With r2SCAN meta-GGA, we obtain for CsLiZrF6 (P312) (+3% biaxial strain in the (0001) plane, other dimensions held) a directionally averaged hole effective mass (harmonic mean) of 3.010 m₀, a total energy per atom referenced to zero strain of 4.891 meV per atom and a mean in-plane stress (negative in compression) of 1.752 GPa. With HSE06 hybrid DFT, we obtain for fergusonite lutetium niobate (remark: doubtful) an effective mass of electrons of 1.40 m₀. Calculations on cubic FeMn intermetallic (No. 221) with DFT-LDA (remark: doubtful: it includes the strain energy of another functional's geometry) yield an E − E(Pmma) of 387.7 meV per atom. Calculations on hexagonal Y3FeMg5 intermetallic (No. 189) with SOGGA (remark: not the ground state) yield a mean atomic volume of 24.0 Å³ per atom. Calculations on orthorhombic Ga2SbP2As (No. 25) with PET-MAD-S 1.6 (machine-learned potential) (remark: without LO-TO splitting) yield a maximum zone-center phonon frequency (no LO-TO splitting) of 333 cm-1. Calculations on Mo2WVSe5Te3 (Pm) with rev-vdW-DF2 (remark: doubtful: the average over energy may be far from the value at the Fermi level itself, and can even change the other way) yield a D(E) averaged from about 0.4 eV below to about 0.4 eV above EF of 0.463 states/eV per atom. With r2SCAN meta-GGA, we obtain for KNaNb2S6 (Cm) a mean atomic volume of 23.3 Å³ per atom. Calculations on orthorhombic barium gold germanide (Ba2Au3Ge) (No. 44) with DFT-LDA (remark: doubtful: it includes the strain energy of another functional's geometry) yield a ΔEf of -0.68 eV per atom. With rVV10, we obtain for rhombohedral C4Cl3CoO4Ge (No. 146) (at 1 GPa) an effective mass of electrons of 2.00 m₀. With WC, we obtain for hexagonal indium(III) nitride a mean atomic volume of 15.4 Å³ per atom. Measurements on InN (P63mc) find a volume of 15.39 Å³/atom (diffraction). With DFT (PBEsol), we obtain for orthorhombic Sr9Cd4Bi9 intermetallic (No. 55) (+2% biaxial strain in the (010) plane, other dimensions held) a calculated VBM–CBM gap of 0.00 eV. With r2SCAN+SOC, we obtain for triclinic Ba8Cu3Au3Zn2 intermetallic (No. 1) a D(E) averaged from about 0.4 eV below to about 0.4 eV above EF of 0.748 states/eV per atom. With HSE06 hybrid DFT, we obtain for tetragonal rubidium chloride (RbCl2) (No. 139) (+3% biaxial strain in the (110) plane, other dimensions held) a calculated VBM–CBM gap of 4.32 eV. Calculations on monoclinic Ti3ZrRu4 intermetallic (No. 12) (on the lattice of Hf3ZrRu4) with HSEsol yield a D(E) averaged from about 0.4 eV below to about 0.4 eV above EF of 0.184 states/eV per atom. With r2SCAN meta-GGA, we obtain for monoclinic W2La8Te4SeS (No. 12) (on the lattice of La8Sb2Te4SeS) a mean distance to the closest neighbouring atom of 3.019 angstrom and an average W-site bond length (6 nearest neighbors) of 2.998 angstrom. Calculations on hexagonal YCuPb intermetallic (No. 194) with HSE06 hybrid DFT yield a mean atomic volume of 22.8 Å³ per atom. Calculations on RbAuTeSe2 (C2/c) with PET-OMat-S+D3(BJ) (machine-learned potential) yield a lowest zone-centre optic mode frequency (negative when imaginary) of 22.40 cm-1. With WC, we obtain for A15 tantalum metal a D(E) averaged from about 0.2 eV below to about 0.2 eV above EF of 1.056 states/eV per atom. With r2SCAN meta-GGA, we obtain for tetragonal Fe2Zr2GeSb (No. 122) a D(E) averaged from about 0.4 eV below to about 0.4 eV above EF of 0.366 states/eV per atom, a spin polarization around the Fermi energy of -84.57 % and a largest atomic spin magnetic moment of 1.912 μB. Calculations on cubic magnesium selenide (MgSe) (No. 217) with GW (G0W0@HSE06) yield a calculated smallest valence-to-conduction band gap at the same k-point of 5.130 eV and a median optical transition energy E_med of 8.516 eV. When MgSe (zincblende, F-43m) is measured, the band gap is 4.0 eV. Calculations on cubic niobium metal (Nb) (No. 229) with GFN1-xTB (tight binding) yield a mean atomic volume of 19.1 Å³ per atom. When it is measured, the volume is 17.98 Å³/atom (diffraction). Calculations on LiCu2F6 (P321) with SevenNet-0 (machine-learned potential) yield a mean atomic volume of 10.9 Å³ per atom. With HSE06 hybrid DFT, we obtain for orthorhombic RhInCu2 intermetallic (No. 25) a calculated VBM–CBM gap of 0.00 eV. With GW (G0W0@r2SCAN), we obtain for orthorhombic antiperovskite Ba3GeO (+3.6% shear strain between [001] and [100]) a calculated smallest valence-to-conduction band gap at the same k-point of 0.614 eV. Experiment gives Ba3GeO (Pnma) an optical gap of 0.58 eV (at an unstated temperature, by diffuse reflectance, on a polycrystal). With r2SCAN meta-GGA, we obtain for Hf4Mo (C2/m) a smallest separation between any molybdenum atom and another atom of 2.683 angstrom. With HSE06 hybrid DFT, we obtain for CaGe2O5 (P-1) a calculated VBM–CBM gap of 4.64 eV. With PBEsol+DMFT, we obtain for PdAu3Sn6 (P3m1) a largest long-lived d-shell local moment in the paramagnetic state of 0.011 μB, a maximum equal-time d-shell moment of 0.703 μB and a ratio of the quasiparticle effective mass to the band mass of 1.002. With DFT (PBEsol), we obtain for tetragonal palladium lithium antimonide (Pd5Li2Sb) (No. 139) (remark: without LO-TO splitting) a maximum zone-center phonon frequency (no LO-TO splitting) of 440 cm-1. Calculations on trigonal In2AgAu3Sn3 intermetallic (No. 156) with PET-OMat-S (machine-learned potential) yield a Voigt–Reuss–Hill shear modulus of 12.79 GPa, a VRH Young's modulus of 35.80 GPa, a C11 of 78.58 GPa, a C12 of 50.91 GPa, a C13 of 48.82 GPa and a C33 of 82.08 GPa. With MACE-MPA-0 (machine-learned potential), we obtain for HfSiCSn (Pmm2) a ΔEf of 0.47 eV per atom. Calculations on trigonal silver yttrium molybdate (YAgMo2O8) (No. 164) with r2SCAN meta-GGA (remark: doubtful: two programs disagree under PBEsol) yield an effective mass of electrons of 2.21 m₀. With HSE06 hybrid DFT, we obtain for orthorhombic WIr2Co intermetallic (No. 63) a calculated VBM–CBM gap of 0.00 eV.